DFT results

Q: What does mBEEF give for cubic Ti2Ru6C in Fm-3m, No. 225?
A: The density of states N(E) averaged over approximately EF ± 0.2 eV is 0.814 states/eV per atom.

Task: estimate the r²SCAN+D3(BJ) result for rhombohedral Si6H12N3OP in R3m, No. 160.
Answer: cell volume per atom 12.2 Å³ per atom

Q: What does r²SCAN+SOC give for Hf2VS4Te2 in Cm?
A: The net spin moment is 0.16 Bohr magnetons per atom.

Task: estimate the BEEF-vdW result for hexagonal Co7Ir in P-6m2, No. 187.
Answer: net spin moment 1.50 Bohr magnetons per atom

Task: estimate the r2SCAN meta-GGA result for orthorhombic SrCuO2.
Answer: density of states N(E) averaged over approximately EF ± 0.2 eV 0.169 states/eV per atom

Q: What does DFT (PBEsol) give for CaSn2Te3 in P-3m1 (+2% biaxial strain in the (0001) plane)?
A: The effective mass of electrons is 0.16 mₑ.

Q: What does PET-MAD-S 1.6 (machine-learned potential) give for tetragonal OsSn2 in I4/mcm, No. 140 (under uniaxial strain of -1.5% in the [100] direction)?
A: The E_strained − E_unstrained is 2.312 meV/atom and the uniaxial tensile stress (negative in compression) is -2.551 GPa.

Task: estimate the r²SCAN+rVV10 result for rhombohedral LiHgSeH in R-3m, No. 166.
Answer: calculated band-gap energy 1.29 eV

Task: estimate the DFT (PBEsol) result for Ti2Ni2In in P4/mbm.
Answer: optical reflectivity at a wavelength of 589 nm 56.46 %, real part of the complex refractive index at 589 nm 3.308, optical extinction coefficient at a wavelength of 589 nm 3.440, real part of the complex refractive index at 193 nm 1.373 and optical extinction coefficient at a wavelength of 193 nm 2.208

Q: What does PET-MAD-S 1.6 (machine-learned potential) give for CsAgPtF6 in P312 (remark: without LO-TO splitting)?
A: The ω_max(Γ) is 585 cm⁻¹.

Q: What does DFT (PBEsol) give for Mo3InC2 in P63/mmc (remark: without LO-TO splitting)?
A: The ω_max(Γ) is 634 cm⁻¹.

Q: What does r²SCAN+D3(BJ) give for monoclinic Se3S in C2, No. 5 (C2 chemical order, 50% hetero-pairs)?
A: The cell volume per atom is 28.4 Å³ per atom.

Task: estimate the SevenNet-l3i5 (machine-learned potential) result for orthorhombic Ti5NbCo6 in Immm, No. 71 (remark: doubtful: it relaxed to a cell whose proportions differ from the given one's by over 8%).
Answer: cell volume per atom 13.4 Å³ per atom

Q: What does DFT-LDA give for rhombohedral Ta2Fe3Co in R-3m, No. 166 (parallel spin alignment)?
A: The density of states N(E) averaged over approximately EF ± 0.2 eV is 1.292 states/eV per atom, the spin polarisation near the Fermi level is 18.08 % and the largest single-site spin moment (m_max) is 0.907 Bohr magnetons.

Q: What does DFT (PBEsol) give for monoclinic Ti2Ni7 in C2/m, No. 12?
A: The cell volume per atom is 11.5 Å³ per atom.

Task: estimate the rVV10 result for trigonal ZrNbSe2Te2 in P3m1, No. 156.
Answer: cell volume per atom 26.9 Å³ per atom

Task: estimate the HSE06+D3 result for C2H2Cl4 in P21/c.
Answer: calculated band-gap energy 6.99 eV

Task: estimate the r2SCAN meta-GGA result for orthorhombic Pd7PbSb2 in Fmmm, No. 69.
Answer: optical reflectivity at a wavelength of 589 nm 62.24 %, real part of the complex refractive index at 589 nm 2.270, optical extinction coefficient at a wavelength of 589 nm 3.654, real part of the complex refractive index at 193 nm 1.296 and optical extinction coefficient at a wavelength of 193 nm 1.710

Task: estimate the r2SCAN meta-GGA result for tetragonal MoRu2Ni in P4/mmm, No. 123 (under uniaxial strain of +1.6% in the [100] direction).
Answer: unit-cell parameter c 3.624 Å, calculated density 11.10 g/cc, ⟨dNN⟩ 2.627 Å, minimum distance from Mo to its nearest neighbors 2.627 Å, distance from Mo to its farthest first-shell neighbor 2.714 Å and ⟨ε⊥⟩ -0.492 %

Task: estimate the HSE06+D3 result for SiSeS in Pbcm (Pbcm order with 67% unlike pairs).
Answer: calculated band-gap energy 3.44 eV

Task: estimate the r2SCAN meta-GGA result for AuCu2Al in P4/mmm.
Answer: ΔHf -0.23 eV atom⁻¹

Q: What does DFT (PBEsol) give for D019 V3Sn (-1.5% biaxial strain parallel to (0001))?
A: The cell volume per atom is 14.8 Å³ per atom.
Experimentally, unstrained V3Sn (P63/mmc) has a volume of 15.99 Å³/atom (diffraction).

Q: What does GAM give for rhombohedral Sn5STe4 in R-3m, No. 166 ((10-10) biaxial strain, ε∥ = +2%, ε⊥ = 0)?
A: The E_strained − E_unstrained is -1.821 meV/atom and the direction-averaged in-plane stress σip (positive for tension) is 0.686 GPa.

Q: What does DFT (PBEsol) give for triclinic Ga5NPAs3 in P1, No. 1 (Cm chemical order, 42% hetero-pairs) (remark: doubtful: it relaxed to a cell whose proportions differ from the given one's by over 8%)?
A: The calculated band-gap energy is 0.00 eV.

Task: estimate the PET-MAD-S 1.6 (machine-learned potential) result for monoclinic TaHf2S3Se3 in Cm, No. 8 (remark: doubtful: it includes the strain energy of another functional's geometry).
Answer: ΔHf -1.45 eV atom⁻¹

Task: estimate the r²SCAN+D3(BJ) result for triclinic C12H18Cd2Cl4N6Te2 in P-1, No. 2.
Answer: incompressibility 12 GPa

Q: What does DFT-LDA give for cubic Tl3PoF in Pm-3m, No. 221 (remark: without LO-TO splitting)?
A: The ω_max(Γ) is 174 cm⁻¹.

Q: What does PET-OMat-S (machine-learned potential) give for MnFe2In3 in P4/mmm (remark: not the ground state)?
A: The Voigt–Reuss–Hill shear modulus is 27.31 GPa, the E_VRH is 72.91 GPa, the C11 is 127.7 GPa, the C12 is 44.25 GPa, the C13 is 66.95 GPa and the C33 is 72.28 GPa.

Q: What does TPSS give for rhombohedral GaAl3P3As in R3m, No. 160 (constrained to the GaAl3P3Sb lattice)?
A: The direction-averaged hole mass mh (harmonic mean) is 0.274 mₑ.

Q: What does PBEsol+DMFT give for tetragonal MgAu2CoC in P4/mmm, No. 123?
A: The maximum long-time d-shell magnetic moment in the paramagnetic phase is 0.700 Bohr magnetons, the largest instantaneous d-shell magnetic moment is 1.485 Bohr magnetons and the mass enhancement m*/m is 2.091.

Task: estimate the DFT (PBEsol) result for trigonal HgMn3Se3Te in P3m1, No. 156 ((11-20)-layered antiferromagnetic order).
Answer: largest single-site spin moment (m_max) 4.119 Bohr magnetons and E − EFM (FM-initialized reference) -199.8 meV per Mn atom

Q: What does DFT (PBEsol) give for rhombohedral SrSnTi2O6 in R3, No. 146?
A: The direction-averaged hole mass mh (harmonic mean) is 1.148 mₑ, the Voigt–Reuss–Hill shear modulus is 39.32 GPa, the E_VRH is 101.8 GPa, the C11 is 201.4 GPa and the C12 is 99.30 GPa.